Calculated properties

Crystal	Space group	Case	Method	Remark	Result	expt.
MnCs$_{2}$Te$_{2}$	Ibam, No. 72	-	r2SCANh	-	calculated band-gap energy 2.78 eV	-
CrTa$_{2}$C$_{2}$	R-3m, No. 166	-	PET-OMat-S (machine-learned potential)	-	lowest Γ-point phonon frequency excluding acoustic modes (imaginary reported as negative) 94.11 cm^-1	-
Sr$_{3}$GeS	P3m1, No. 156	+3% biaxial strain in the (0001) plane, other dimensions held	GGA-PBEsol	-	nearest-neighbor distance averaged over all atoms 3.063 Å; shortest center-to-vertex distance in the S coordination polyhedron 2.995 Å; longest S–X distance (X = first-shell neighbor) 3.022 Å	-
cubic perovskite CsCdF3	Pm-3m	-	HSE06@PBE	-	calculated minimum direct band gap 6.338 eV	-
cubic strontium titanate	Pm-3m, No. 221	on the lattice of BaTiO3	GW (G₀W₀@PBE)	-	calculated minimum direct band gap 3.480 eV	unstrained SrTiO3 (cubic perovskite, Pm-3m): smallest direct gap 3.75 eV
Ta2Nb3As5	R-3m	-	DFT-LDA	-	formation energy per atom -0.17 eV per atom	-
Ga2O3	P-3m1	-	CHGNet 0.3.0 (machine-learned potential)	doubtful: it relaxed to a cell whose proportions differ from the given one's by over 8%	bulk modulus 44 GPa	Ga2O3 (C2/m): bulk modulus 182.6 GPa (single crystal, resonant ultrasound spectroscopy)
tetragonal tungsten trioxide	P4/nmm, No. 129	-	r²SCAN	-	bulk modulus 170 GPa	WO3 (P21/c): bulk modulus 27 GPa
ZnCdS$_{2}$	P-4m2, No. 115	-	HSE	-	calculated band-gap energy 2.79 eV	-
AuInP$_{2}$	P-4m2, No. 115	-	DFT-LDA	-	volume per atom 21.4 A^3/atom	-
Cu4PtNi2Al	R-3m	at 12 GPa	GGA-PBEsol	-	volume per atom 11.2 A^3/atom	-
PtHfS$_{4}$	P2/m, No. 10	-2% biaxial strain in the (100) plane	PBE0@PBE	-	calculated minimum direct band gap 2.304 eV	-
CuAg$_{3}$Co$_{2}$	P2/m, No. 10	-	DFT-LDA	-	formation energy per atom 0.41 eV per atom	-
FeCo3	Pmmm	-2% uniaxial strain along [010]	GGA-PBEsol	-	density of states within about 0.2 eV of the Fermi energy 1.021 states/eV per atom; ⟨v$_{F}$⟩ 2.985 10⁵ m/s; spin polarization P close to the Fermi level -54.39 %; highest spin magnetic moment among all atomic sites 2.441 Bohr magnetons; strain-induced change in total energy 1.942 meV per atom; uniaxial tensile stress (negative in compression) -2.658 GPa	-
MoGeSi	I4mm, No. 107	+1.5% biaxial strain in the (001) plane	GGA-PBEsol	-	strain-induced change in total energy 8.362 meV per atom; mean biaxial stress (tension positive) 6.317 GPa	-
PdIrGe$_{2}$	Pmc2$_{1}$, No. 26	-	TPSS	doubtful: it includes the strain energy of another functional's geometry	formation energy per atom -0.42 eV per atom	-
GaIn$_{2}$Sc$_{3}$N$_{6}$	C2/m, No. 12	-	PET-OMAD-S (machine-learned potential)	without LO-TO splitting	highest optical phonon frequency at Γ 586 cm^-1	-
AlInPAs	Pmm2, No. 25	at 1.5 GPa	GGA-PBEsol	-	calculated minimum direct band gap 0.940 eV	-
B1 indium nitride	-	-	optB86b-vdW	-	volume per atom 12.8 A^3/atom	InN (P63mc): volume 15.39 Å³/atom (diffraction)
Sn2SSe	R-3m	-	GGA-PBEsol	-	lowest Γ-point phonon frequency excluding acoustic modes (imaginary reported as negative) 34.00 cm^-1	-
Co2NiSi6	Immm	-	GGA-PBE	-	density of states within about 0.2 eV of the Fermi energy 0.222 states/eV per atom	-
Ga$_{3}$B$_{2}$NP$_{4}$	R3m, No. 160	-	PET-OMat-S+D3(BJ) (machine-learned potential)	-	volume per atom 14.8 A^3/atom	-
Sn$_{4}$S$_{5}$Se$_{3}$	Cm, No. 8	at 4 GPa	PBE+D3(BJ)	-	calculated band-gap energy 0.30 eV	SnS1.25Se0.75 (alloy, P-3m1) at ambient pressure: optical gap 1.71 eV (300 K, piezoreflectance)
FeTeS	Pmn21	+6.75% shear strain between [001] and [100]	GGA-PBE	-	strain-induced change in total energy 16.46 meV per atom; shearing stress (τ) 4.402 GPa	-
C14 Al$_{2}$Hf	P6$_{3}$/mmc, No. 194	+1% biaxial strain in the (0001) plane	r²SCAN	-	strain-induced change in total energy 3.012 meV per atom; mean biaxial stress (tension positive) 2.836 GPa	-
Al$_{3}$Ga$_{5}$Se$_{8}$	P3m1, No. 156	-	HSE06@PBE	-	calculated minimum direct band gap 1.997 eV	-
GaCu$_{3}$N	Pm-3m, No. 221	at 7.5 GPa	r2SCAN+SOC	-	density of states within about 0.2 eV of the Fermi energy 0.352 states/eV per atom	-
wurtzite BP	P63mc	-	PBE0@PBE	-	calculated minimum direct band gap 4.268 eV	BP (F-43m): smallest direct gap 4.25 eV (film, photo- and electroreflectance)
nevskite (bismuth monoselenide)	P-3m1, No. 164	+1% biaxial strain in the (0001) plane	PET-OMAD-S+D3(BJ) (machine-learned potential)	-	strain-induced change in total energy 0.645 meV per atom; mean biaxial stress (tension positive) 0.371 GPa	-
MoW$_{3}$S$_{4}$Se$_{4}$	Cm, No. 8	-0.8% biaxial strain in the (100) plane	GFN1-xTB (tight binding)	-	volume per atom 17.8 A^3/atom	-
SnHf$_{5}$N$_{6}$	C2/m, No. 12	-	vdW-DF-cx	-	density of states within about 0.4 eV of the Fermi energy 0.278 states/eV per atom	-
GaAl$_{3}$N$_{4}$	Pm-3m, No. 221	+2.25% biaxial strain in the (001) plane	LAK	-	volume per atom 8.8 A^3/atom	-